Computed values

| Compound | Symmetry | System | lab value | Functional | Cell volume per atom [A^3/atom] |
|---|---|---|---|---|---|
| MgZr2Al | P4/mmm | - | - | HSE06 hybrid DFT | 20.4 |
| ZnRhHf4 | P4/mmm | (001)-plane biaxial strain: +1% | - | MACE-MPA-0 (machine-learned potential) | 19.3 |
| NaAgIn2S2Te2 | C2 | - | - | rMS-RPBEl | 31.2 |
| Mg3CaSe4 | Pm-3m | - | - | DFT (PBEsol) | 21.7 |
| In4BiNi | P4/mmm | - | - | r2SCAN+rVV10 | 24.9 |
| Zr3SiO | Cmcm | - | - | MACE-MPA-0 (machine-learned potential) | 16.7 |
| AlNiZnHf | F-43m | - | - | DFT (PBEsol) | 14.6 |
| Cu2PtMn | I4/mmm | uniaxial strain ε = +1.5% along [110] | - | PET-OMat-S (machine-learned potential) | 13.5 |
| HfTi2S5Se | P3m1 | - | - | DFT-LDA | 18.8 |
| ZnVGe | P4/nmm | - | - | r2SCAN+D3(BJ)-ATM | 14.7 |
| Al2Mn2LaC | P4/mmm | - | - | DFT (PBEsol) | 14.7 |
| graphite (C) | P63/mmc | - | volume = 8.82 Å³/atom (diffraction) | rVV10 | 8.8 |
| Rh4NiPtAl6 | I4/mmm | - | - | r2SCAN-L | 13.3 |
| TaSi | Cmcm | - | - | DFT (PBEsol) | 15.0 |
| D022 Ni3V | - | - | volume = 11.14 Å³/atom (diffraction) | vdW-DF2 | 12.0 |
| AsS2 | C2 | - | - | PET-OMat-S+D3(BJ) (machine-learned potential) | 21.9 |
| NbCuO3 | C2/m | (100)-plane biaxial strain: -3% | unstrained NbCuO3 (C2/m): volume = 13.54 Å³/atom (diffraction) | HSE06 hybrid DFT | 13.4 |
| dimanganese arsenide | P4/nmm | uniaxial strain ε = +1% along [100] | unstrained Mn2As (P4/nmm): volume = 14.86 Å³/atom (diffraction) | PET-OMat-S (machine-learned potential) | 13.9 |
| Li7O2Cl3 | I4/mmm | - | - | r2SCAN meta-GGA | 12.4 |
| NiRh5 | P4/mmm | uniaxial strain ε = +1% along [001] | - | MACE-MPA-0 (machine-learned potential) | 13.8 |
| TaPt2 | Immm | at 3 GPa | TaPt2 (Cmcm) at ambient pressure: volume = 15.90 Å³/atom (diffraction) | HSEsol | 15.2 |
| Zn2HgCd3Te6 | Cm | (100)-plane biaxial strain: +1% | - | HSE06 hybrid DFT | 33.4 |
| Ca2MgAl2Se6 | P1 | - | - | DFT (PBEsol) | 29.1 |
| Zn4Cd2S3Se3 | P3m1 | (10-10)-plane biaxial strain: +1% | - | Stillinger-Weber (force field) | 23.1 |